Calculated properties

Compound & Space group & Method & Mean atomic volume [A^3/atom] & expt. \\
\hline
LiBaZr2F11 & I4/m & r²SCAN & 12.6 & volume 12.59 Å³/atom (293 K, diffraction) \\
Ti$_{3}$WN$_{4}$ & Pm$\bar{3}$m & r²SCAN & 9.6 & - \\
LaCu$_{4}$P$_{3}$ & P4/nmm & r²SCAN & 15.4 & volume 15.40 Å³/atom (90 K, diffraction) \\
FrCu$_{2}$Cl$_{3}$ & Cmcm & r²SCAN+rVV10 & 25.2 & - \\
Cu2MgSn3S8 & R-3m & r²SCAN & 20.3 & - \\
NdB$_{2}$C$_{2}$ & P4/mbm & r²SCAN & 11.1 & volume 10.91 Å³/atom (diffraction) \\
PtCrSbO$_{6}$ & P4$_{2}$nm & r²SCAN+U & 10.8 & - \\
Mg$_{2}$ZnO$_{3}$ & Cmc2$_{1}$ & r²SCAN & 11.8 & - \\
Sr$_{2}$SnF$_{8}$ & C2/m & r²SCAN & 15.8 & - \\
Ba$_{2}$AlRuO$_{6}$ & Fm$\bar{3}$m & r²SCAN & 12.3 & - \\
VAs2 & C2/m & r²SCAN & 16.0 & - \\
ZnBeSe$_{2}$ & P$\bar{4}$m2 & r²SCAN & 19.9 & - \\
Cr$_{2}$VSe$_{4}$ & C2/m & r²SCAN & 19.6 & - \\
ZnSc$_{4}$N$_{3}$ & P6$_{3}$/mmc & r²SCAN & 13.6 & - \\
EuOs$_{2}$P$_{2}$ & I4/mmm & r²SCAN & 17.7 & - \\
K$_{2}$BaCr$_{2}$O$_{8}$ & R$\bar{3}$m & r²SCAN & 15.5 & - \\
orthorhombic perovskite NaNiF$_{3}$ & - & r²SCAN+U & 11.3 & volume 11.42 Å³/atom (diffraction) \\
Magnéli phase V$_{5}$O$_{9}$ & P$\bar{1}$ & r²SCAN+U & 10.1 & volume 9.99 Å³/atom (diffraction) \\
Ba$_{2}$Zr$_{6}$O$_{13}$ & C2/m & r²SCAN & 15.2 & - \\
WMo$_{3}$Te$_{2}$Se$_{2}$S$_{4}$ & P3m1 & r²SCAN+rVV10 & 20.4 & - \\
KPrSiS4 & P21 & r²SCAN+rVV10 & 25.2 & - \\
KEuPdO$_{3}$ & C2/m & r²SCAN & 15.2 & volume 15.13 Å³/atom (294 K, diffraction) \\
K4Zr5O12 & P-3m1 & r²SCAN & 14.7 & volume 14.58 Å³/atom (diffraction) \\
tetragonal YNbO$_{4}$ & I4$_{1}$/a & r²SCAN & 12.4 & YNbO4 (C2/c): volume 12.36 Å³/atom (diffraction) \\